DFT results

| compound | symmetry | system | measured | theory | remark | result |
|---|---|---|---|---|---|---|
| HfGeO₄ (hafnium germanate) | Cmmm, #65 | -2.4% biaxial strain parallel to (100) | unstrained HfGeO4 (I41/a): volume = 10.34 Å³/atom (diffraction) | r²SCAN | - | volume 10.5 Å³ per atom |
| NiMoF₆ | R-3, #148 | +2.4% uniaxial deformation along [0001] | - | r²SCAN | - | largest spin moment on one atom 1.734 μB; energy relative to the unstrained cell 1.491 meV/atom; uniaxial stress, positive in tension 1.667 GPa |
| Cd₂ZnSe₂Te | P3m1, #156 | - | - | WC | - | hole mass (harmonic mean over directions) 0.165 m_e |
| Ru₇Pt | Fmm2, #42 | +1% uniaxial deformation along [010] | - | r²SCAN | - | longest distance from Ru to its first shell of neighbours 2.729 Å; mean transverse strain -0.220 % |
| ZrIr₂Co | P4/mmm, #123 | -2.4% biaxial strain parallel to (100) | - | HISS+SOC | - | volume 14.2 Å³ per atom |
| Mg₂In₄AlZnSn₄ | I222, #23 | -0.5% biaxial strain parallel to (010) | - | HSE | - | energy relative to the unstrained cell 0.369 meV/atom; mean in-plane stress, positive in tension -0.495 GPa |
| Cu₃Ag₂Sn | Amm2, #38 | - | - | r²SCAN | - | volume 15.3 Å³ per atom |
| Mg₃Cd₂ZnTe₆ | P-4m2, #115 | - | - | HSEsol | - | theoretical smallest direct gap 2.208 eV; hole mass (harmonic mean over directions) 0.320 m_e |
| AlB2-type niobium diboride | P6/mmm, #191 | - | - | GGA-PBEsol | - | density of states within about 0.2 eV of the Fermi level 0.341 states/eV per atom; mean Fermi velocity 8.244 10⁵ m/s |
| MgCd₆ZnS₈ | P-42m, #111 | external pressure of 2 GPa | - | GW (G₀W₀@r2SCAN) | - | theoretical smallest direct gap 2.735 eV |
| ZrS3 | P21/m | +6.75% shear strain between [001] and [010] | - | rev-vdW-DF2 | - | energy relative to the unstrained cell 5.709 meV/atom; shear stress 1.223 GPa |
| LiCoN | Pmn2₁, #31 | - | - | GGA-PBEsol | - | density of states within about 0.2 eV of the Fermi level 0.480 states/eV per atom |
| Co9AuSn2 | P-3m1 | - | - | MACE-MPA-0 (machine-learned potential) | - | lowest optical phonon at the zone centre (negative if imaginary) 42.38 cm⁻¹ |
| RbNaMnF₅ | Pmmm, #47 | - | - | r²SCAN | - | volume 16.6 Å³ per atom |
| Hf₂CrN | P6₃/mmc, #194 | - | - | GGA-PBEsol | not the ground state | formation energy -0.68 eV per atom |
| Ag₂VPO₆ | C2/m, #12 | - | - | DFT-LDA | - | theoretical band gap 1.81 eV |
| Ti₂GaC MAX phase | - | +3% biaxial strain parallel to (11-20) | - | SevenNet-0 (machine-learned potential) | - | volume 14.3 Å³ per atom |
| CoAlPb | Pnma, #62 | - | - | PET-OMat-S (machine-learned potential) | - | volume 18.0 Å³ per atom |
| HgI (mercury(I) iodide) | I4/mmm, #139 | -3% biaxial strain parallel to (001) | HgI (I4/mmm): band gap = 2.37 eV (at 300 K, by optical absorption, on a single crystal) | HSE06+D3 | - | theoretical band gap 2.21 eV |
| SrRuTeO₆ | P-31c, #163 | - | - | PBEsol+SOC | - | largest spin moment on one atom 1.420 μB; largest orbital moment on one atom, in size 0.004 μB |
| PtIr₃Ge₂ | P-6m2, #187 | - | - | r²SCAN | - | formation energy -0.03 eV per atom |
| CuNiO₂ | Pmmm, #47 | - | CuNiO2 (phase not stated): band gap = 2.4 eV (sol-gel film, grain size 115 nm) | HSE | - | theoretical band gap 0.00 eV |
| Rb₄ZnCdGeSn | Cm, #8 | in the unit cell of Rb₄ZnCdPbSn | - | r²SCAN | - | hole mass (harmonic mean over directions) 1.032 m_e |
| C₈O₄Se₂ | Pca2₁, #29 | in the unit cell of C₈O₄S₂ | - | TASK | - | mean electron effective mass 3.10 electron masses |